First-principles data

Task: estimate the rev-vdW-DF2 result for triclinic BiNbO4.
Answer: theoretical widest band gap in the vicinity of the Fermi level 2.765 eV and theoretical energy separation between the highest filled and lowest empty states 2.765 eV
When it is measured, the optical gap is 3.36 eV (at an unstated temperature, by diffuse reflectance, on a polycrystal).

Q: What does HSEsol give for a freestanding sheet of CuAlTe2?
A: The theoretical widest band gap in the vicinity of the Fermi level is 1.950 eV and the theoretical energy separation between the highest filled and lowest empty states is 1.950 eV.

Task: estimate the HISS result for a neutral I-on-Cu antisite defect in Cu2ZnI4 (I-42m) (35-atom cell).
Answer: theoretical widest band gap in the vicinity of the Fermi level 2.497 eV and theoretical energy separation between the highest filled and lowest empty states 2.497 eV
Measurements on Cu2ZnI4 (I-42m) find a band gap of 3.1 eV (film, optical absorption).

Q: What does M06-2X give for In3Ga5Se4S4 (P3m1)?
A: The theoretical widest band gap in the vicinity of the Fermi level is 4.096 eV and the theoretical energy separation between the highest filled and lowest empty states is 4.096 eV.

Q: What does PBEsol give for substitutional Zn on the Al site (site 3 of 5) in InAl5Sb6 (Pm) (1 in 10)?
A: The theoretical widest band gap in the vicinity of the Fermi level is 0.858 eV and the theoretical energy separation between the highest filled and lowest empty states is 0.000 eV.

Task: estimate the HSE06 result for substitutional W on the Cd site in zincblende CdTe (1 in 16) (remark: doubtful).
Answer: theoretical widest band gap in the vicinity of the Fermi level 1.395 eV and theoretical energy separation between the highest filled and lowest empty states 0.321 eV
Experimentally, undoped CdTe (F-43m) has a band gap of 1.5 eV (bulk).

Q: What does r2SCANh give for a neutral Te interstitial in CdHg2SeTe2 (Imm2) (30-atom cell)?
A: The theoretical widest band gap in the vicinity of the Fermi level is 0.714 eV and the theoretical energy separation between the highest filled and lowest empty states is 0.714 eV.

Q: What does HSE06 give for a neutral O interstitial in zincblende InP (32-atom cell)?
A: The theoretical widest band gap in the vicinity of the Fermi level is 1.373 eV and the theoretical energy separation between the highest filled and lowest empty states is 1.373 eV.
In experiments on undoped InP (zincblende, F-43m), the band gap is 1.42 eV.